We ran LDA on a slab cut parallel to the (010) plane of MgZn2S3 (approx. thickness: 12 Å, orientation: {110} (parent cubic basis)) and found that its ionization energy is 6.15 eV.
When a 2D sheet of ordered SnS0.5Se1.5 [No. 8] (2L) is calculated with LDA (remark: doubtful), the CBM depth below vacuum is 5.50 eV.
We ran PBE+D3(BJ) on the (10-10) surface plane of BaCu [No. 194] (11.6 Å thin film) and found that its DOS within ~0.2 eV of EF is 0.741 states/eV per atom.
We ran PBE on the (010) surface of Cu2SnS3 [Cc] (16.9 Å film) and found that its CBM depth below vacuum is 4.76 eV.
When a K dopant on a Sr site in CsCl-type SrCd (1 in every 16 substituted) is calculated with r2SCAN, the energy of substitution is 1.01 eV.
When ordered TaBr2.5Cl1.5 [No. 8] is calculated with PBE+D3(BJ), the cell length a is 12.21 Å, the b-axis length is 6.925 Å and the cell length c is 8.613 Å.
We ran PBEsol on the (110) surface plane of LuNbO4 [No. 141] (7.6 Å thin film) and found that its CBM depth below vacuum is 3.83 eV.
We ran PBEsol on Al substituting for Pb in a sheet of PbSb2Te4 (1 in 4) (remark: doubtful: the moment doesn't fit the electron count, so bands are partly filled on this k-mesh) and found that its net spin magnetic moment per cell is 0.778 Bohr magnetons and its maximum local spin moment is 0.091 Bohr magnetons.
We ran SCAN on N at a substitutional site in α-Ge (6.25% N doping) (remark: doubtful) and found that its net spin magnetic moment per cell is 0.003 Bohr magnetons and its maximum local spin moment is 0.001 Bohr magnetons.
When a W dopant on a Nb site in MgTaNbO6 [No. 113] (1 in every 4 substituted) is calculated with r²SCAN+D3(BJ)-ATM, the net spin magnetic moment per cell is 1 Bohr magnetons.
When the (110) surface plane of 3C-SiC (20.1 Å layer with hydrogen surface passivation) is calculated with LAK, the theoretical E_gap is 2.37 eV. As measured, bulk SiC (β, sphalerite, F-43m) has a band gap of 2.3 eV (298 K).
We ran LDA on Ge2P2Te [No. 164] (remark: doubtful: it includes the strain energy of another functional's geometry) and found that its ΔEf is 0.11 eV/atom.
We ran PBEsol on CdBiS2Br [No. 12] and found that its theoretical minimum vertical band gap is 1.698 eV.
When a 2D sheet of BN [No. 187] (layer count 1) is calculated with PBEsol, the ionization energy is 5.91 eV.
We ran revPBE on the (001) surface plane of fcc Li (6.5 Å thin film) and found that its work function is 3.09 eV. Experimentally, Li (phase not stated) has a work function of 2.9 eV (polycrystal, flagged as not well substantiated, field emission).
When La4As3N [No. 221] is calculated with HSE03, the theoretical E_gap is 0.00 eV.
We ran PBEsol on a neutral As vacancy (site 3 of 3) in ordered In0.5Al0.5P0.5As0.5 [No. 156] (relative to the pure elements, supercell of 36 atoms) (remark: doubtful) and found that its formation enthalpy is 3.74 eV.
When a slab cut parallel to the (110) plane of HfC (~14 Å thick, outermost Hf replaced by Ta) is calculated with PBEsol, the DOS within ~0.2 eV of EF is 0.315 states/eV per atom.
We ran PBE on the (010) surface of AuCuIn8 [C222] (17.9 Å film) and found that its DOS within ~0.2 eV of EF is 0.414 states/eV per atom.
We ran PBE on In3Ga2As5 [I-4m2] and found that its theoretical gap between the highest occupied and lowest unoccupied levels is 0.000 eV.
When the (110) surface plane of zinc-blende GaN (7.9 Å thin film) is calculated with PBEsol, the theoretical minimum vertical band gap is 1.673 eV. Measurements on bulk GaN (zincblende, F-43m) find a band gap of 3.23 eV (298 K).
When the (11-20) surface plane of wurtzite CdO (7.3 Å thin film) is calculated with r2SCAN, the surface energy γ is 0.95 J/m². Measurements on CdO (Fm-3m) find a mean surface energy of 0.5 J/m² (rough surface enthalpy from heat of dissolution of powder, heat of solution calorimetry).
We ran PBE+D3(BJ) on CdPTe3 [No. 12] and found that its cell length a is 6.982 Å, its b-axis length is 12.10 Å, its cell length c is 7.435 Å, its theoretical density is 5.838 g/cm³, its mean distance to the closest neighbouring atom is 2.529 Å and its β angle of the conventional unit cell is 107.6 deg.
We ran r2SCAN on NaAg3C2O6 [No. 164] and found that its average electron effective mass is 0.50 m₀.
We ran PBE on the (001) surface plane of alpha-cristobalite SiO2 (5.2 Å thin film) (remark: doubtful: it includes the strain energy of another functional's geometry) and found that its surface energy γ is 2.08 J/m². In experiments on SiO2 (amorphous, fused silica), the mean surface energy is 0.3 J/m² (approximate, solid-vapour).
We ran PBE on C15 NbCo2 (remark: doubtful) and found that its maximum local spin moment is 0.137 Bohr magnetons.
When ordered Ga0.5In0.5P [No. 6] is calculated with r2SCAN (remark: doubtful: it includes the strain energy of another functional's geometry), the ΔEf is -0.42 eV/atom.
We ran r²SCAN+D3(BJ) on a 2D sheet of monoclinic GeP (2L) and found that its theoretical minimum vertical band gap is 1.510 eV. Measurements on bulk GeP (C2/m) find a band gap of 0.9 eV.
We ran PBE+D3(BJ) on WMoTe4 [P-6m2] and found that its cell length a is 3.498 Å and its cell length c is 13.71 Å.
We ran PBE on Cu2GaAlO4 [P-3m1] and found that its theoretical maximum gap around the Fermi energy is 1.210 eV and its theoretical gap between the highest occupied and lowest unoccupied levels is 1.210 eV. When CuAl0.5Ga0.5O2 (alloy, R-3m) is measured, the band gap is 2.84 eV (optical absorption).
When a neutral Tl vacancy in Pt5TlSi [No. 123] (+2.25% biaxial epitaxial strain on (001) (ordered-phase indexing), 28-atom simulation cell) is calculated with PBEsol, the DOS within ~0.4 eV of EF is 0.653 states/eV per atom.
When Na4SeS5 [Cm] is calculated with vdW-DF-cx (remark: doubtful), the directionally averaged hole effective mass (harmonic mean) is 1.391 m₀.